Simulation summary

| compound | symmetry | theory | remark | result | expt. |
|---|---|---|---|---|---|
| Sc6AsP2S3 | C2/m, #12 | DFT (r2SCAN) | - | interband ε2 (3 eV) 7.6; interband ε2 (5 eV) 7.3 | - |
| CoPO4 | Pca21 | r2SCAN+U | - | formation energy -1.89 eV/atom | - |
| Ba8Pd4Sc3O18 | Pm-3m, #221 | DFT (r2SCAN) | - | net magnetic moment 0.03 μB/atom | - |
| VCrMn2 | Fm-3m, #225 | DFT (r2SCAN) | - | interband ε2 (0.5 eV) 10; interband ε2 (0.75 eV) 5.7; interband ε2 (1 eV) 4.9; interband ε2 (1.25 eV) 7.4; interband ε2 (1.5 eV) 15; interband ε2 (2 eV) 22 | - |
| Ti4CO | I41md, #109 | DFT (r2SCAN) | - | elastic constant (C11) 382 GPa; elastic constant (C12) 99.1 GPa; elastic constant (C13) 98.8 GPa; elastic constant (C33) 404 GPa; elastic constant (C44) 137 GPa; elastic constant (C66) 38.8 GPa | - |
| Y2SbP | R-3m | r2SCAN+rVV10 | - | electrons per atom (filled shells, Y 4d) 2.0; electrons per atom (filled shells, Sb 5s) 1.5; band centre from the Fermi level (filled shells, Sb 5s) -8.96 eV; electrons per atom (filled shells, Sb 5p) 3.9; band centre from the Fermi level (filled shells, Sb 5p) -2.04 eV; electrons per atom (filled shells, P 3p) 4.0 | - |
| Rb2SrPa2O7 | I4/mmm, #139 | r2SCAN shifted to the HSE06 gap | - | onset of direct absorption at 1 per μm 5.46 eV; calculated onset above band gap 0.33 eV; onset of direct absorption at 10 per μm 6.03 eV; direct absorption at 589 nm 0.00 per μm; efficiency of an ideal solar cell 0.5 μm thick by direct absorption 0.0 % | - |
| Sm5Ru2 | C2/c, #15 | DFT (r2SCAN) | metallic, and in good metals electrons carry most of the heat | bulk over shear modulus 2.60; longitudinal sound speed 3.25 km/s; transverse sound speed 1.64 km/s; mean sound speed 1.84 km/s; Debye temperature 182 K; minimum lattice thermal conductivity 0.40 W/(m K) | - |
| TiTeS | P3m1, #156 | r2SCAN+rVV10 | - | electrons per atom (filled shells, S 3p) 4.6; band centre from the Fermi level (filled shells, S 3p) -3.98 eV | - |
| BaYGaS4 | P21/m, #11 | r2SCAN+rVV10 | - | mean electron effective mass 0.65 m_e | - |
| Ca4Pd2Ag | Cm, #8 | DFT (r2SCAN) | - | states at the Fermi level per eV per atom of its element (Ca 3d) 0.30; states at the Fermi level per eV per atom of its element (Pd 4d) 0.059; states at the Fermi level per eV per atom of its element (Ag 4d) 0.017 | - |
| TlNdP4O12 | P21/c, #14 | DFT (r2SCAN) | - | mean Bader basin volume (Tl) 32.2 Å³; mean Bader basin volume (Nd) 15.9 Å³; mean Bader basin volume (P) 2.9 Å³; mean Bader basin volume (O) 15.8 Å³ | - |
| Ni3Pt4Al | I4/mmm, #139 | DFT (r2SCAN) | - | electrons per atom (filled shells, Ni 3d) 8.7; band centre from the Fermi level (filled shells, Ni 3d) -2.00 eV; electrons per atom (filled shells, Pt 5d) 9.0; band centre from the Fermi level (filled shells, Pt 5d) -3.83 eV; electrons per atom (filled shells, Al 3p) 2.3; band centre from the Fermi level (filled shells, Al 3p) -4.91 eV | - |
| LaPTe | Pnma | r2SCAN+rVV10 | - | elastic constant (C44) 28.8 GPa; elastic constant (C55) 27.1 GPa; elastic constant (C66) 29.0 GPa | - |
| K2UAs2O9 | Pmmn | r2SCAN shifted to the HSE06 gap | - | onset of direct absorption at 1 per μm 4.98 eV; calculated onset above band gap 0.27 eV; onset of direct absorption at 10 per μm 5.87 eV; direct absorption at 589 nm 0.00 per μm; efficiency of an ideal solar cell 0.5 μm thick by direct absorption 0.0 % | - |
| SrRuRhSb2 | I-4m2 | DFT (r2SCAN) | - | electrons per atom (filled shells, Sb 5p) 3.6; band centre from the Fermi level (filled shells, Sb 5p) -4.05 eV | - |
| Ba4ZnO | Cmcm, #63 | DFT (r2SCAN) | - | mean Bader basin volume (Ba) 47.0 Å³; mean Bader basin volume (Zn) 61.7 Å³; mean Bader basin volume (O) 19.4 Å³ | - |
| CaRh5As2 | Immm, #71 | DFT (r2SCAN) | - | mean Bader basin volume (Ca) 13.2 Å³; mean Bader basin volume (Rh) 17.4 Å³; mean Bader basin volume (As) 15.3 Å³ | - |
| Ni8Ru | I4/mmm, #139 | DFT (r2SCAN) | - | states at the Fermi level 0.78 per eV per atom | - |
| AgCrS2 | R3m, #160 | DFT (r2SCAN) | - | largest spin moment within a sphere 2.76 μB | ordered moment 2.66 μB (for Cr, 1.5 K, neutron powder diffraction) |
| Ag4I2BrCl | I-42m | r2SCAN+rVV10 | - | mean Bader basin volume (Ag) 22.7 Å³; mean Bader basin volume (I) 37.6 Å³; mean Bader basin volume (Br) 31.5 Å³; mean Bader basin volume (Cl) 26.9 Å³ | - |
| C3H10HgI3N | P21/c, #14 | r2SCAN+rVV10 | - | volume 16.3 Å³/atom | - |
| Y3PO3 | C2/m, #12 | DFT (r2SCAN) | - | volume 17.1 Å³/atom | - |
| Ca2MnTaO6 | P-1, #2 | r2SCAN+U | - | elastic constant (C11) 288 GPa; elastic constant (C12) 124 GPa; elastic constant (C13) 112 GPa; elastic constant (C22) 297 GPa; elastic constant (C23) 115 GPa; elastic constant (C33) 218 GPa | - |
| FrCmTe2 | R-3m, #166 | r2SCAN+rVV10 shifted to the HSE06 gap | - | refractive index at long wavelengths 2.54; electronic permittivity 6.46; refractive index at 589 nm 2.95; birefringence at long wavelengths 0.127; birefringence at 589 nm 0.401; onset of direct absorption at 1 per μm 2.15 eV | - |
| CsZn4(BO3)(PO4)2 | P21/m, #11 | r2SCAN + spin-orbit coupling | - | valence spin splitting 0.00 meV; valence spin splitting coefficient α 0.00 eV Å; conduction spin splitting 0.00 meV; conduction spin splitting coefficient α 0.00 eV Å | - |
| V3Mn | Cmcm, #63 | DFT (r2SCAN) | - | reflectance (450 nm) 52 %; reflectance (550 nm) 55 %; reflectance (633 nm) 56 %; reflectance (650 nm) 56 % | - |
| CeZnSbN | P4/nmm, #129 | DFT (r2SCAN) | - | electrons per atom (filled shells, Ce 5d) 1.7; band centre from the valence band top (filled shells, Ce 5d) -3.47 eV; electrons per atom (filled shells, Ce 4f) 1.0; band centre from the valence band top (filled shells, Ce 4f) -1.99 eV; electrons per atom (filled shells, Zn 3d) 10; band centre from the valence band top (filled shells, Zn 3d) -7.92 eV | - |
| Y4SiSe2 | Cmcm, #63 | r2SCAN+rVV10 | - | states at the Fermi level per eV per atom of its element (Y 4d) 0.74; states at the Fermi level per eV per atom of its element (Si 3p) 0.081; states at the Fermi level per eV per atom of its element (Se 4p) 0.060 | - |
| C16H18BrNO4 | P21, #4 | r2SCAN+rVV10 | - | electrons per atom (filled shells, C 2p) 2.8; band centre from the valence band top (filled shells, C 2p) -4.50 eV; electrons per atom (filled shells, H 1s) 0.7; band centre from the valence band top (filled shells, H 1s) -4.95 eV; electrons per atom (filled shells, O 2p) 4.4; band centre from the valence band top (filled shells, O 2p) -3.55 eV | - |
| Cs4NaU3O12 | Im-3m, #229 | DFT (r2SCAN) | - | mean Bader charge (Cs) 0.86 e; mean Bader charge (Na) 0.91 e; mean Bader charge (U) 2.97 e; mean Bader charge (O) -1.10 e | - |
| Ba4Bi2O | I4mm, #107 | GW (G₀W₀@r2SCAN) | - | calculated band gap 1.40 eV | - |